hafnium germanide (Hf₂Ge) (I4/mcm), uniaxial [110] strain of -1%
functional: LDA
volume: 18.3 Å³/atom

Zn₂GeO₄ (I4̄2d)
functional: PET-OMat-S (machine-learned potential)
volume: 12.6 Å³/atom
measured: Zn2GeO4 (R-3): volume 13.41 Å³/atom (diffraction)

CrFeB2 (Amm2)
functional: PBEsol
volume: 8.0 Å³/atom

intermetallic Ta₂Pt₃ (I4/mmm)
functional: optB86b-vdW
volume: 16.0 Å³/atom

barium tin oxide (BaSnO₃) (R3̄)
functional: rigid-ion Morse (force field)
volume: 16.2 Å³/atom
measured: BaSnO3 (Pm-3m): volume 13.87 Å³/atom (diffraction)

intermetallic ScAlSn (Cmcm)
functional: r2SCAN-L
volume: 21.2 Å³/atom

intermetallic Ti₃Ir₂Ga₃ (P6̄2m)
functional: HSE06
volume: 15.7 Å³/atom

neodymium osmium aluminum boride (NdOs₂Al₂B) (P4/mmm)
functional: r2SCAN
volume: 16.6 Å³/atom

RuCoNiAl3 (P4mm), +2% biaxial strain in the (001) plane
functional: HSE06
volume: 12.4 Å³/atom

MgHg₄STe₄ (Imm2)
functional: PBEsol
volume: 32.0 Å³/atom

Ta2IrCo5 (Amm2)
functional: r2SCAN
volume: 12.3 Å³/atom

In3AlSb4 (Pmm2)
functional: r2SCAN
volume: 33.6 Å³/atom

In₃Al₂P₃As₂ (R3m)
functional: r2SCAN
volume: 24.6 Å³/atom

W₂S₃O₃ (C2/m)
functional: r2SCAN
volume: 21.1 Å³/atom

2H-WSe₂, uniaxial [112̄0] strain of -1.5%
functional: PET-OMAD-S+D3(BJ) (machine-learned potential)
volume: 18.7 Å³/atom
measured: unstrained WSe2 (P63/mmc): volume 20.15 Å³/atom (diffraction)

lanthanum nickel silicide (LaNi₄Si) (Cmmm)
functional: r2SCAN
volume: 14.1 Å³/atom